Calculated properties

r²SCAN gives Cr₂WSbO₈ (P2) a maximum local magnetic moment of 2.49 μB, a magnetic polarization J of 0.00 T, an abs((N_↑ − N_↓)/(N_↑ + N_↓)) at EF of 0.0 % and an energy advantage of parallel spin alignment over the best alternative arrangement of -6 meV per magnetic atom.
r²SCAN gives LaMn₆GaGe₅ (Cm) a maximum local magnetic moment of 3.40 μB, a magnetic polarization J of 0.00 T, an abs((N_↑ − N_↓)/(N_↑ + N_↓)) at EF of 0.0 % and an energy advantage of parallel spin alignment over the best alternative arrangement of -38 meV per magnetic atom.
GGA-PBE predicts that Gd₃H₂O₂Cl₂ (P3̄m1) has a maximum local magnetic moment of 6.86 μB, a magnetic polarization J of 0.42 T, an abs((N_↑ − N_↓)/(N_↑ + N_↓)) at EF of 38 % and an energy advantage of parallel spin alignment over the best alternative arrangement of -24 meV per magnetic atom.
r2SCAN+U gives ZnMnO₂ (P4̄m2) a maximum local magnetic moment of 4.00 μB, a magnetic polarization J of 0.00 T and an energy advantage of parallel spin alignment over the best alternative arrangement of -107.4 meV per magnetic atom.
r²SCAN predicts that CaZrSi (P4/nmm) has a maximum local magnetic moment of 0.17 μB, a magnetic polarization J of 0.07 T, an abs((N_↑ − N_↓)/(N_↑ + N_↓)) at EF of 28 % and an energy advantage of parallel spin alignment over the best alternative arrangement of 2 meV per magnetic atom.
r²SCAN gives Lu₂USc₂Pt₅ (Cmcm) a maximum local magnetic moment of 2.01 μB, a magnetic polarization J of 0.00 T, an abs((N_↑ − N_↓)/(N_↑ + N_↓)) at EF of 0.0 % and an energy advantage of parallel spin alignment over the best alternative arrangement of -6 meV per magnetic atom.
r²SCAN predicts that NbTc₂Ga (Fm3̄m) (remark: the magnetic order is undecided) has a maximum local magnetic moment of 0.41 μB, a magnetic polarization J of 0.16 T, an abs((N_↑ − N_↓)/(N_↑ + N_↓)) at EF of 7 % and an energy advantage of parallel spin alignment over the best alternative arrangement of 4 meV per magnetic atom.
r2SCAN+U predicts that KYCo2O5 (P2/c) has a maximum local magnetic moment of 2.75 μB, a magnetic polarization J of 0.00 T and an energy advantage of parallel spin alignment over the best alternative arrangement of -152 meV per magnetic atom.
Experimentally, MnO2 (P42/mnm) has an ordered moment of 2.34 μB (for Mn). r2SCAN+U gives γ-MnO2 (C2/m) a maximum local magnetic moment of 2.60 μB, a magnetic polarization J of 0.40 T and an energy advantage of parallel spin alignment over the best alternative arrangement of -26 meV per magnetic atom.
r²SCAN predicts that Sr₆Mn₅Re₆O₃₂ (R3̄) (remark: the magnetic order is undecided) has a maximum local magnetic moment of 4.05 μB, a magnetic polarization J of 0.09 T, an abs((N_↑ − N_↓)/(N_↑ + N_↓)) at EF of 100 % and an energy advantage of parallel spin alignment over the best alternative arrangement of -19 meV per magnetic atom.
r²SCAN predicts that CeRh2B2 (Fddd) (remark: the magnetic order is undecided) has a maximum local magnetic moment of 0.93 μB, a magnetic polarization J of 0.00 T, an abs((N_↑ − N_↓)/(N_↑ + N_↓)) at EF of 0.0 % and an energy advantage of parallel spin alignment over the best alternative arrangement of -3 meV per magnetic atom.
r²SCAN predicts that CuPdF₆ (P1̄) has a maximum local magnetic moment of 0.80 μB and a magnetic polarization J of 0.12 T.
r²SCAN gives Na₂AcCmPo₄ (R3̄m) a maximum local magnetic moment of 6.89 μB, a magnetic polarization J of 0.00 T and an energy advantage of parallel spin alignment over the best alternative arrangement of -4 meV per magnetic atom.
r²SCAN gives Rb₆Fe₂Ge₅As₇ (Cm) a maximum local magnetic moment of 3.07 μB and an energy advantage of parallel spin alignment over the best alternative arrangement of -216 meV per magnetic atom.
r²SCAN gives CuCoF₆ (Pnn2) a maximum local magnetic moment of 1.13 μB, a magnetic polarization J of 0.00 T and an energy advantage of parallel spin alignment over the best alternative arrangement of -36 meV per magnetic atom.
r2SCAN+U gives Mn₂UO₆ (P312) a maximum local magnetic moment of 4.28 μB, a magnetic polarization J of 0.22 T and an energy advantage of parallel spin alignment over the best alternative arrangement of -11 meV per magnetic atom.